Computed values

NiAu$_{7}$ (Fm$\bar{3}$m, No. 225), neutral vacancy on the Ni sublattice (V$_\text{Ni}$), simulation box of 32 atoms; r²SCAN; mean outward relaxation of the nearest neighbours around the defect 0.007 angstrom; maximum atomic displacement in the host lattice 0.007 angstrom
Be$_{4}$SbAsN$_{6}$ (Cm, No. 8); PBEsol; longitudinal sound speed in the polycrystalline material 8.659 km/s; polycrystalline transverse sound velocity 5.246 km/s; Debye temperature Θ$_{D}$ from the average sound velocity 825.3 K
LaAt$_{3}$ (Cmcm, No. 63); PET-MAD-S 1.6+D3(BJ) (machine-learned potential); Hill shear modulus 11.95 GPa; VRH Young's modulus 30.90 GPa; ν$_{VRH}$ 0.293
Ag$_{5}$Bi$_{2}$O$_{6}$ (P$\bar{3}$1m, No. 162); MS1; density of states within about 0.4 eV of the Fermi energy 0.266 states/eV per atom
FeB-type YCu, neutral interstitial Cu (Cu$_\text{i}$), simulation box of 32 atoms; r²SCAN+rVV10; density of states within about 0.4 eV of the Fermi energy 0.690 states/eV per atom
KLa$_{2}$TaO$_{6}$ (C2/m, No. 12), neutral vacancy on the K sublattice (V$_\text{K}$), simulation box of 40 atoms; PBEsol; total magnetization of the cell 0.992 μB; maximum spin magnetic moment on a single atom 0.121 μB
Nb$_{3}$Ga$_{2}$C(001) slab (P4$_{1}$32, No. 213), 3.5 Å thick; PBEsol+DMFT; largest local d moment surviving at long times in the paramagnet 0.184 μB; largest instantaneous d-shell moment m$_{inst}$ 1.726 μB; quasiparticle mass renormalization 1.117
ScCu2Zn10 (P-1), neutral Zn vacancy (12-fold site), 26-atom cell, from the pure elements; r²SCAN+D3(BJ) (remark: doubtful: it includes the strain energy of another functional's geometry); formation enthalpy 1.34 eV
Ca$_{4}$LaB$_{3}$O$_{10}$ (Cm, No. 8), S dopant on an O site (S$_\text{O}$) (site 2 of 6), doped with 5% sulfur; HSE06; computed largest eigenvalue gap in the neighborhood of the Fermi level 5.724 eV; computed energy of the lowest unoccupied state relative to the highest occupied state 5.724 eV
Mg$_{2}$Ge(10$\bar{1}$0) slab (P$\bar{6}$2m, No. 189), 12.3 Å thick; HSE06; computed energy band gap 0.00 eV; vs experiment: bulk Mg2Ge (Fm-3m): band gap = 0.53 eV (300 K, indirect)
CrRh (P4/mmm), (110) surface, 5.5 Å film; PBEsol (remark: doubtful: the reference from which the result counts may be unsound); surface energy 2.91 J m-2
orthorhombic SrCuO$_{2}$, W dopant on a Cu site (W$_\text{Cu}$), 1 of 8 replaced; r²SCAN+SOC; density of states within about 0.4 eV of the Fermi energy 0.195 states/eV per atom
LaOs$_{2}$GaCuC (P4mm, No. 99); HSEsol+SOC (remark: doubtful: it includes the strain energy of another functional's geometry); ΔH$_{mix}$ relative to LaOs$_{2}$Ga$_{2}$C (P4/mmm) and LaOs$_{2}$Cu$_{2}$C (P4/mmm) -82.93 meV/atom
CrZrCN(11$\bar{2}$0) slab (R3m, No. 160), 7.9 Å thick; r²SCAN (remark: not the ground state; doubtful); E$_{vac}$ − E$_{F}$ 3.12 eV
YRhPdZn(110) slab (F$\bar{4}$3m, No. 216), 11.4 Å thick; optB86b-vdW; E$_{vac}$ − E$_{F}$ 3.83 eV
Cs$_{2}$CuAuCl$_{6}$ (I4/mmm, No. 139), Se dopant on a Cl site (Se$_\text{Cl}$) (next to 1 Au), 1 of 18 replaced; PBEsol; computed largest eigenvalue gap in the neighborhood of the Fermi level 0.959 eV; computed energy of the lowest unoccupied state relative to the highest occupied state 0.189 eV
AlB2-type MgB2 (P6/mmm); optB86b-vdW (remark: doubtful: it includes the strain energy of another functional's geometry); heat of formation -0.18 eV atom⁻¹; vs experiment: formation enthalpy = -51.5 kJ/mol (calorimetry)
CoTe (P4/nmm, No. 129), two-dimensional (2D) nanosheet, thickness of 3 layers; r²SCAN; E$_{vac}$ − E$_{F}$ 4.19 eV
AgInSe$_{2}$ (R$\bar{3}$m, No. 166), Bi dopant on a Se site (Bi$_\text{Se}$), doped with 7.14% bismuth; optB88-vdW; density of states within about 0.4 eV of the Fermi energy 0.350 states/eV per atom
Zr$_{2}$Sn$_{3}$S$_{3}$Se$_{7}$ (Cm, No. 8); LDA (remark: doubtful: it includes the strain energy of another functional's geometry); heat of formation -0.75 eV atom⁻¹
SrAl$_{2}$O$_{4}$ (Ama2, No. 40); HSE06; heat of formation -3.15 eV atom⁻¹; vs experiment: SrAl2O4 (α, P21): formation enthalpy = -2338.9 kJ/mol (298 K)
La$_{3}$TlC (Pm$\bar{3}$m, No. 221), neutral interstitial La (La$_\text{i}$), relative to the pure elements, supercell of 35 atoms; PET-OMAD-S (machine-learned potential); formation enthalpy 0.74 eV
Ca$_{2}$ZnGa$_{6}$(110) slab (C2/m, No. 12), 20.1 Å thick; PBEsol; surface energy 0.89 J m-2
SiSn(001) slab (P4$_{3}$22, No. 95), 7.4 Å film with H-terminated surfaces; HSE06; computed energy band gap 2.24 eV
SnGe$_{3}$Se$_{3}$Te (R3m, No. 160); BEEF-vdW; average electron effective mass 0.29 m_e
Co$_{6}$Mg$_{3}$AlSi$_{2}$ (Immm, No. 71); r²SCAN; heat of formation -0.19 eV atom⁻¹
low-temperature triclinic IrTe$_{2}$, As dopant on a Te site (As$_\text{Te}$) (site 3 of 5), 1 of 30 replaced; HSEsol; density of states within about 0.4 eV of the Fermi energy 0.331 states/eV per atom
Ga8Te3Se4S (P1), As substituting for Se (site 3 of 4), 1 in 8; TASK (remark: doubtful: the moment doesn't fit the electron count, so bands are partly filled on this k-mesh); total magnetization of the cell 0.556 μB; maximum spin magnetic moment on a single atom 0.055 μB
Au$_{5}$Ag (P4/mmm, No. 123), neutral vacancy on the Au sublattice (V$_\text{Au}$) (site 3 of 3), simulation box of 24 atoms; r²SCAN-L; density of states within about 0.4 eV of the Fermi energy 0.292 states/eV per atom
CsOsNO3 (Pnma), (010) surface, 3.6 Å film; r²SCAN; ionization energy 7.01 eV
TiRh$_{2}$Sn (I4/mmm, No. 139); r²SCAN; lattice parameter a 4.121 angstrom; c-axis lattice parameter 7.309 angstrom
TiVO$_{4}$ (Pmc2$_{1}$, No. 26); r²SCAN; net magnetic moment μ 0.17 μB per atom